ordered ZrS0.5Se1.5, 2D form
functional: LDA
calculated lowest direct bandgap: 0.866 eV

ordered In0.75Ga0.25Se (space group P3m1, no. 156), ε_[1-100] = +2.4%, uniaxial
functional: HSE06@PBE
calculated lowest direct bandgap: 0.745 eV

Al2PAs (space group R3m), +3% uniaxial strain along [0001]
functional: GW (G0W0 from PBE)
calculated lowest direct bandgap: 2.831 eV

ordered W0.75Mo0.25SSe (space group Cm, no. 8), biaxially strained by +1.6% in the (100) plane
functional: LAK
calculated lowest direct bandgap: 1.520 eV

ordered Ga0.25Sc0.75N (space group Cmmm, no. 65)
functional: PBE0
calculated lowest direct bandgap: 2.318 eV

SiBr4 (space group P2_1/c, no. 14), biaxially strained by +0.5% in the (100) plane
functional: rev-vdW-DF2
calculated lowest direct bandgap: 3.852 eV

GaAl3N4 (space group P3m1), +3% biaxial strain in the (0001) plane
functional: PBE0@PBE
calculated lowest direct bandgap: 4.900 eV
observed: Al0.75Ga0.25N (alloy, wurtzite, P63mc): band gap = 5.25 eV (film, 300 K, deep-UV photoluminescence)

Lu2ZrN2S2 (space group P-6m2, no. 187), lattice parameters set to Y2ZrN2S2 values
functional: rSCAN
calculated lowest direct bandgap: 1.626 eV

ordered K0.5NaLi0.5O (space group I4mm, no. 107)
functional: HSE06
calculated lowest direct bandgap: 3.203 eV

LiInHf2O6 (space group R3, no. 146), ε_[0001] = +2%, uniaxial
functional: PBEsol
calculated lowest direct bandgap: 4.073 eV

Zn2InGaO5 (space group P6_3/mmc, no. 194), biaxially strained by +4.5% in the (0001) plane
functional: HSE06@PBE
calculated lowest direct bandgap: 2.811 eV
observed: unstrained Zn2InGaO5 (P63/mmc): band gap = 3.23 eV (powder, optical gap)

MgHgZnS3 (space group P3m1, no. 156), lattice parameters set to CdHgZnS3 values
functional: PBE
calculated lowest direct bandgap: 0.938 eV

KAsO2 (space group R-3m, no. 166)
functional: PBE
calculated lowest direct bandgap: 1.732 eV

ordered Ge0.5Si0.5C (space group P3m1, no. 156)
functional: GW (G0W0 from PBEsol)
calculated lowest direct bandgap: 3.984 eV

hexagonal Li3Sb (space group P63/mmc)
functional: PBEsol
calculated lowest direct bandgap: 1.784 eV
observed: Li3Sb (Fm-3m): smallest direct gap = 3.1 eV (film, optical)

In3GaP4 (space group P-43m), -2.4% biaxial strain in the (111) plane
functional: HSE06@PBE
calculated lowest direct bandgap: 1.435 eV
observed: In0.75Ga0.25P (P63mc): band gap = 1.6 eV (nanostructure, 10 K, photoluminescence assigned to band-to-band emission)